First-principles data

CaMg₂Al₆O₁₂ in P-6, No. 174 / HSE06, of the electrons alone, at long wavelengths / birefringence Δn 0.011 / index of refraction 1.771
Hf2Zn2N in P-1 / r2SCAN / modulus of rigidity 63 GPa / Young's modulus (Y) 162 GPa
NiHf(BO₃)₂ in R-3, No. 148 / r2SCAN / compression modulus 175 GPa
CaMgCdTe₃ in Cc, No. 9 / HSE06 / theoretical Eg 2.9 eV
Nb4Pt4In3Ga in P-43m / r²SCAN+rVV10 / net spin moment 0.0 μ_B/atom
SrGeO₃ in I4₁/a, No. 88 / r2SCAN / compression modulus 115 GPa [measured: SrGeO3 (Pm-3m): bulk modulus 194 GPa (powder X-ray diffraction in a diamond anvil cell)]
Sr₂SnO₄ in Pbam, No. 55 / r2SCAN / compression modulus 116 GPa [measured: Sr2SnO4 (I4/mmm): bulk modulus 122 GPa (powder, synchrotron XRD in a diamond anvil cell)]
BiCuF₈ in P2₁/c, No. 14 / HSE06+D3 / maximum local moment m_max 1.29 μB / magnetisation μ0M 0.00 T / magnetic energy difference ΔE = E_other − EFM (lowest-energy other order) -103 meV per magnetic atom
spinel CoCr₂O₄ in Fd-3m, No. 227 / HSE06 / maximum local moment m_max 2.50 μB / magnetisation μ0M 0.48 T / magnetic energy difference ΔE = E_other − EFM (lowest-energy other order) -49 meV per magnetic atom [measured: saturation moment per atom 0.0257 μB (spinel, 0 K)]
GdGa18B5N24 in P1 / r2SCAN (remark: the magnetic order is undecided) / maximum local moment m_max 6.78 μB
Ru2TiGe in Fm-3m / r2SCAN / modulus of rigidity 133 GPa / Young's modulus (Y) 339 GPa
ordered HgIn₂SnSe₀.₅S₅.₅(112) in C2/m, No. 12 / r²SCAN+rVV10 / E_surf 0.5 J/m2